Calculated properties

Task: estimate the r2SCAN result for AuGa2AlSb4 [C2/m].
Answer: formation energy 0.07 eV atom⁻¹

Q: What does LDA give for In<sub>5</sub>As<sub>4</sub>Sb [R3m, No. 160]?
A: The volume per atom is 28.8 Å³ per atom.

Task: estimate the r²SCAN+rVV10 result for Sn<sub>2</sub>AlCuO<sub>6</sub> [R3, No. 146] (remark: doubtful: the average over energy may be far from the value at the Fermi level itself, and can even change the other way).
Answer: DOS within ~0.2 eV of E<sub>F</sub> 0.644 states/eV per atom

Task: estimate the PBEsol result for InHf<sub>3</sub>N [Pm-3m, No. 221].
Answer: formation energy -0.82 eV atom⁻¹

Task: estimate the HSE06 result for AgCuAl [Fmmm].
Answer: formation energy 0.00 eV atom⁻¹

Q: What does HSE06+D3 give for CdI2-type vanadium diiodide (uniaxial strain ε = -1.5% along [1-100])?
A: The lattice constant a is 4.059 angstrom, the unit-cell parameter c is 6.897 angstrom, the theoretical density is 5.096 g/cc, the average nearest-neighbor distance ⟨d<sub>NN</sub>⟩ is 2.837 angstrom, the min. V–1NN distance is 2.837 angstrom and the first-shell V bond distance (max.) is 2.850 angstrom.
In the lab, unstrained VI2 (CdI2 type, P-3m1) shows a = 4.058, c = 6.753 Å. In the lab, unstrained VI2 (P-3m1) shows a density of 5.26 g/cm³.

Task: estimate the HSE06 result for silver aluminum sulfide (AgAlS<sub>2</sub>) [R-3m, No. 166] (uniaxial strain ε = -2.4% along [1-100]).
Answer: calculated band gap E<sub>g</sub> 2.56 eV
In experiments on unstrained AgAlS2 (I-42d), the band gap is 3.19 eV (single crystal, 300 K, thermoreflectance).

Q: What does PET-OMat-S (machine-learned potential) give for AgBaSiGe<sub>2</sub> [I4mm, No. 107]?
A: The volume per atom is 22.9 Å³ per atom.

Task: estimate the r2SCAN result for Cu<sub>2</sub>NiNb [P4mm, No. 99].
Answer: DOS within ~0.2 eV of E<sub>F</sub> 0.530 states/eV per atom and average v<sub>F</sub> 4.532 10⁵ m/s

Task: estimate the HSE12 result for Cu<sub>2</sub>ScCaGe<sub>2</sub> [P-3m1, No. 164] (remark: without LO-TO splitting).
Answer: top zone-centre optical mode 249 cm^-1

Task: estimate the PBEsol result for VRuCoSi3 [R3m] (-1% biaxial strain in the (0001) plane).
Answer: DOS within ~0.2 eV of E<sub>F</sub> 0.642 states/eV per atom, strain energy 2.465 meV atom⁻¹ and mean biaxial stress (tension positive) -3.121 GPa

Task: estimate the PBEsol result for Zn<sub>6</sub>S<sub>5</sub>Te [Cm, No. 8].
Answer: harmonic mean of the directional hole effective masses 0.310 m0, VRH shear modulus G 32.06 GPa, Young's modulus (Voigt–Reuss–Hill average) 83.71 GPa, Poisson's ratio (Voigt–Reuss–Hill average) 0.305 and longitudinal wave velocity of the polycrystalline aggregate 4.997 km/s